DFT results

Crystal, Space group, Case, Theory, Remark, Result, experiment
TiSnO4, "Pnc2, no. 30", "gap: HSE06, wavelength: 589, thickness: 500", r2SCAN meta-GGA, -, computed Kane energy at the minimum direct band gap 0.01 eV, -
AuCl, "P4_2/ncm, no. 138", -, "r2SCAN with the gap of HSE06, with independent particles", -, extinction coefficient k of the film at 193 nm 1.41; index of refraction of the film at 193 nm 1.90, -
HgS, C2/c, -, r2SCAN meta-GGA, -, average volume per atom 25.9 A^3/atom, HgS (F-43m): volume 25.05 Å³/atom (diffraction)
Na2TaNbO4, "P-6m2, no. 187", -, r2SCAN meta-GGA, -, shear modulus 116 GPa; Young's modulus E 282 GPa, -
KTlIn2Te4, I422, -, r2SCAN+rVV10, -, heat of formation -0.68 eV atom⁻¹, -
Au2TeI6, "C2/c, no. 15", -, "HSE06 with spin-orbit coupling where it matters, at 300 K", -, valence-band DOS effective mass md* from HSE06 2.54 m₀, -
BiTh3Te2, "P-3m1, no. 164", -, isotropic Eliashberg theory in PBEsol, -, isotropic Eliashberg Tc 0.0 K, -
YZrNbB6, "P6mm, no. 183", -, r2SCAN meta-GGA, -, average volume per atom 10.4 A^3/atom, -
Y5Ga3, I4/mcm, -, r2SCAN meta-GGA, the magnetic order is undecided, net magnetization 0.12 Bohr magnetons per atom, -
(NO)2(B2F7)(BF4), C2, -, r2SCAN+rVV10, -, mass per unit volume 2.14 g/cm3; decomposition energy ΔEd (compound minus competing phases) 22 meV/atom; atomisation energy per atom 4.65 eV atom⁻¹, -
NdZn3Pb, "I4mm, no. 107", -, r2SCAN meta-GGA, 4f moments left out, net magnetization 0.00 Bohr magnetons per atom, -
S, "R-3, no. 148", -, BSE on r2SCAN, -, S K-edge XLD 0.43 Mb; BSE core-exciton binding energy of the first S K-edge peak 1.9 eV, -